| crystal | symmetry | system | theory | remark | result | measured |
|---|---|---|---|---|---|---|
| Pt-Ag compound PtAg3 | Pm-3m | +1% (111) biaxial strain | EAM (force field) | - | energy difference ΔE with respect to the unstrained lattice 2.235 meV per atom; average in-plane stress (tensile positive) 2.170 GPa | - |
| ordered Cs0.5Li0.5H | R3m | - | mBEEF | - | electron band mass 0.66 m0 | - |
| rock salt lead selenide | - | uniaxial [111] strain of -3.6%, laterally clamped | r²SCAN | - | theoretical minimum direct band gap 0.522 eV | unstrained PbSe (rocksalt, Fm-3m): smallest direct gap 0.29 eV (300 K, direct) |
| ordered Sr0.25Ca0.75S | Cmmm | - | r²SCAN | - | lattice constant a 8.186 Å; b-axis length 11.57 Å; lattice parameter c 4.091 Å; crystallographic density D_x 2.880 g/cm3; average nearest-neighbor distance 2.868 Å; average distance between S and its 6 nearest neighbours 2.894 Å | - |
| vanadium diselenide | R3m | - | r²SCAN+D3(BJ) | - | theoretical bandgap 0.25 eV | - |
| stannite-type copper zinc silicon sulfide | - | - | r²SCAN | - | volume per atom 17.9 Å³/atom | Cu2ZnSiS4 (Pmn21): volume 18.26 Å³/atom (296 K, diffraction) |
| silver tantalate | C2/m | - | r²SCAN+D3(BJ)-ATM | without LO-TO splitting | maximum zone-center phonon frequency (no LO-TO splitting) 931 1/cm | - |
| platinum telluride Pt7Te | Fm-3m | - | LDA | - | electronic density of states near the Fermi level (within about 0.2 eV) 1.392 states/eV per atom | - |
| L21 NbCo2Al | - | - | r²SCAN | - | formation energy from the elements -0.48 eV atom⁻¹ | - |
| hafnium tin selenide HfSn2Se6 | R-3 | - | HSE06+D3(BJ) | - | volume per atom 24.7 Å³/atom | - |
| ordered PtS0.25Se1.75 | P3m1 | - | r²SCAN+D3(BJ) | - | min. optical phonon freq. at Γ (imag. as negative) 22.22 1/cm | - |
| ordered RuGe0.5Si0.5 | Fm-3m | - | GGA-PBEsol | - | stiffness matrix element C44 71.28 GPa; VRH Poisson's ratio 0.325; longitudinal wave velocity of the polycrystalline aggregate 6.365 km s⁻¹; polycrystalline transverse sound velocity 3.240 km s⁻¹; elastic-constant Debye temperature T_D 460.5 K | - |
| Pd-Au-Sn compound PdAu2Sn4 | R-3m | under uniaxial strain of +2% in the [0001] direction | HISS+SOC | - | theoretical bandgap 0.00 eV | - |
| OsTlOCl4 | C2/m | - | rVV10 | - | bulk modulus 38 GPa | - |
| hexagonal Pd2Ge | P-62m | - | MS-B86bl | - | electronic density of states near the Fermi level (within about 0.2 eV) 0.210 states/eV per atom | - |
| ordered HgS0.75Se0.25 | I4/mmm | fixed Cd4S3Se cell | r²SCAN | - | electronic density of states near the Fermi level (within about 0.2 eV) 0.422 states/eV per atom | - |
| ZnAl6SnN8 | P-42m | - | r²SCAN | without LO-TO splitting | maximum zone-center phonon frequency (no LO-TO splitting) 797 1/cm | - |
| K2Ag2SeTe | P-6m2 | - | r²SCAN+D3(BJ) | doubtful: it includes the strain energy of another functional's geometry | formation energy from the elements -0.77 eV atom⁻¹ | - |
| CsLiGeF6 | P312 | +3% biaxial strain in the (0001) plane | HSE | - | theoretical bandgap 8.42 eV | - |
| CaAs2O6 | P-31m | - | GGA-PBEsol | - | maximum zone-centre vibrational frequency of the computational cell 728.5 1/cm | - |
| Cu2CdGeSe3Te | Cm | under uniaxial strain of -0.5% in the [010] direction | MACE-MPA-0 (machine-learned potential) | - | min. optical phonon freq. at Γ (imag. as negative) 45.96 1/cm | - |
| Cu2ZnSnSeS3 | Cm | - | MACE-MPA-0 (machine-learned potential) | - | volume per atom 21.2 Å³/atom | - |
| ordered Sn0.125Ge0.875 | P-4m2 | - | optB86b-vdW | - | volume per atom 25.3 Å³/atom | - |
| Mg-Zr-Zn compound MgZrZn | P4/nmm | +2.4% (001) biaxial strain | PET-MAD-S 1.6 (machine-learned potential) | - | min. optical phonon freq. at Γ (imag. as negative) 88.18 1/cm | - |